Simulation summary

| crystal | space group | system | theory | result | measured |
|---|---|---|---|---|---|
| Sc6InN7 | C2/m, no. 12 | - | mBJ | theoretical band gap E_g 1.55 eV | - |
| CsPt2Se3 | R-3m, no. 166 | - | HSE06@PBE | theoretical band gap E_g 1.71 eV | - |
| Ge3Sn3N8 | R3, no. 146 | - | DFT-PBEsol | CBM effective mass 0.13 m_e | - |
| WMoS4 | P-6m2, no. 187 | (0001) in-plane biaxial strain of +0.75% | DFT (LDA) | theoretical band gap E_g 0.73 eV | unstrained WMoS4 (alloy, P63/mmc): band gap = 1.4 eV (photoluminescence at ambient conditions) |